Crystal, Space group, System, experimental value, Functional, Remark, Result
GaAl2As3, C222, -, -, PBEsol, without LO-TO splitting, ω_max(Γ) 377 1/cm
ZrGeO4, Cmmm, +0.8% biaxial strain in the (010) plane, unstrained ZrGeO4 (I41/a): volume 10.41 Å³/atom (diffraction), r2SCAN, -, cell volume per atom 11 Å^3/atom
ZrSe2 (zirconium diselenide), P21/m, -, -, PBEsol, -, K0 69 GPa
Cd2Si2PSbAs2, C2, -, -, r2SCAN, -, softest optical mode frequency at q = 0 (negative if unstable) 49.77 1/cm
MoFe2GaN, P4/mmm, -, -, SevenNet-l3i5 (machine-learned potential), without LO-TO splitting, ω_max(Γ) 581 1/cm
CoCN2 (cobalt carbodiimide), P63/mmc, biaxially strained by -3% in the (0001) plane, -, PBEsol+DMFT, -, largest lasting magnetic moment of any d shell in the paramagnetic regime 0.308 Bohr magnetons; largest instantaneous d-shell moment m_inst 1.335 Bohr magnetons; m*/m_band 1.620
BaIn2PbO6, R-3, -, -, HSE06, -, calculated Eg 3.3 eV
Li2AgBiBr6, R3, -, -, r2SCAN, -, cell volume per atom 28 Å^3/atom
LaAuAs, P63/mmc, -, -, r2SCAN, -, ΔHf -1.1 eV atom⁻¹
AlB2P2As, I-4m2, biaxially strained by +2% in the (001) plane, -, HSEsol, -, calculated direct band gap 1.359 eV
Pb3GeSe4, R-3m, -, -, PBEsol, -, K0 56 GPa
orthorhombic VIr, -, uniaxial strain ε = +1.2% along [010], -, MS2, -, "near-Fermi-level density of states (DOS, window half-width ≈ 0.2 eV) 0.535 states/eV per atom; average Fermi velocity 2.982 10⁵ m/s"
LaSc2In2N5, Imm2, in the YSc2In2N5 lattice, -, r2SCAN, -, calculated Eg 1.0 eV
Ga5P2As2Sb, R3m, at 1.5 GPa, -, HSE06, -, cell volume per atom 23 Å^3/atom
BiSeBr, P63mc, "+2.25% biaxial strain in the (0001) plane, other dimensions held", "BiSeBr (Pnma): highest zone-centre phonon 180 cm⁻¹ (film, Raman)", PET-MAD-S 1.6+D3(BJ) (machine-learned potential), without LO-TO splitting, ω_max(Γ) 180 1/cm
In2Ga2NAs3, P3m1, -, -, PBEsol, -, softest optical mode frequency at q = 0 (negative if unstable) 34.93 1/cm
ZnTeO4, P2/c, -, -, HSE06, -, lattice parameter a 4.721 Å; b-axis lattice constant 5.676 Å; cell length c 5.037 Å; ρ 6.344 g/cm^3; average nearest-neighbour interatomic distance 1.907 Å; angle β between the conventional lattice vectors a and c 94.67 degrees
NbMoSi, Ima2, -, -, HSE06, -, "near-Fermi-level density of states (DOS, window half-width ≈ 0.2 eV) 0.576 states/eV per atom"
In2GaAl2P5, I-4m2, -, -, PET-OMAD-S (machine-learned potential), without LO-TO splitting, ω_max(Γ) 435 1/cm
TiNiCuAl, F-43m, -, -, r2SCAN, without LO-TO splitting, ω_max(Γ) 316 1/cm
BaSr3H4N4, Imm2, -, -, MS-PBEl, -, calculated direct band gap 1.663 eV
CaPdO3, C2/m, -, -, r2SCAN, -, average electron effective mass 2.31 mₑ
cubic cadmium fluoride, -, uniaxial strain ε = -0.75% along [111], -, PBEsol, -, total energy per atom referenced to zero strain 0.154 meV per atom; applied uniaxial stress (σ > 0 for tension) -0.450 GPa
Ge3Si11, R3m, -, -, optPBE-vdW, doubtful: it includes the strain energy of another functional's geometry, ΔHf 0.0 eV atom⁻¹